DFT results

* LiEuH₃ in Pm3̄m: HSE06 hybrid DFT theoretical smallest direct gap 1.72 eV, crystal density 5.09 g/cm^3
* Zn2BeMoN4 in Pc: HSE06 hybrid DFT theoretical smallest direct gap 3.47 eV
* Cs3As7 in P21: HSE06 hybrid DFT theoretical smallest direct gap 2.12 eV
* Pb₂HgF₆ in P6̄2m: HSE06 hybrid DFT theoretical smallest direct gap 4.32 eV
* Tl₃SI in C2/m: rev-vdW-DF2 theoretical smallest direct gap 0.94 eV
* La₄AsP₃ in R3̄m: r2SCANh theoretical smallest direct gap 0.69 eV, crystal density 5.29 g/cm^3
* chalcopyrite copper gallium sulfide in I4̄2d: HSE06 hybrid DFT theoretical smallest direct gap 2.15 eV; vs experiment: band gap 2.43 eV (chalcopyrite)
* barium hexathiohypodiphosphate in P2₁/c: HSE06 hybrid DFT theoretical smallest direct gap 4.30 eV; vs experiment: band gap 4.3 eV (powder, 295 K, UV-vis diffuse reflectance)
* cesium tellurate in Pnma: HSEsol theoretical smallest direct gap 4.98 eV, theoretical fundamental gap including spin–orbit effects 4.98 eV, crystal density 4.66 g/cm^3, energy above the convex hull of competing phases -94 meV/atom
* HgZnF₄ in Cmmm: HSE06 hybrid DFT theoretical smallest direct gap 3.49 eV, crystal density 6.65 g/cm^3, energy above the convex hull of competing phases 34 meV/atom
* Mg₂CoO₃ in Immm: HSE06 hybrid DFT theoretical smallest direct gap 4.50 eV
* KC₂O₃F₃ in Cm: PBE0 theoretical smallest direct gap 7.88 eV, crystal density 1.58 g/cm^3, energy above the convex hull of competing phases 28 meV/atom
* NaLiMg₂F₆ in R3: HSE06 hybrid DFT theoretical smallest direct gap 9.61 eV
* KPb₅F₁₁ in Amm2: HSE06 hybrid DFT theoretical smallest direct gap 4.58 eV
* CoCr₂Se₄ in C2/m: HSE06 hybrid DFT theoretical smallest direct gap 1.40 eV
* CrS in P42/mmc: r2SCAN+rVV10 theoretical smallest direct gap 1.43 eV
* Na₂PdTe in P3̄m1: HSE06 hybrid DFT theoretical smallest direct gap 1.12 eV
* SrMgSi in Pnma: HSE06 hybrid DFT theoretical smallest direct gap 0.39 eV
* Li₂BeGeO₄ in I4̄: r2SCAN meta-GGA theoretical smallest direct gap 5.39 eV
* lutetium oxyfluoride in Pca2₁: HSE06 hybrid DFT theoretical smallest direct gap 6.47 eV
* AgS in Cmce: HSEsol theoretical smallest direct gap 2.37 eV, crystal density 5.55 g/cm^3, energy above the convex hull of competing phases 52 meV/atom
* copper uranate in P2₁/c: r2SCAN+U theoretical smallest direct gap 1.29 eV
* Ag₂ZnO₂ in P4₁2₁2: HSE06 hybrid DFT theoretical smallest direct gap 1.31 eV
* Na₃Bi₂(PO₄)₃ in P6₃/m: HSEsol theoretical smallest direct gap 5.05 eV, theoretical fundamental gap including spin–orbit effects 3.96 eV, crystal density 4.74 g/cm^3, energy above the convex hull of competing phases 51 meV/atom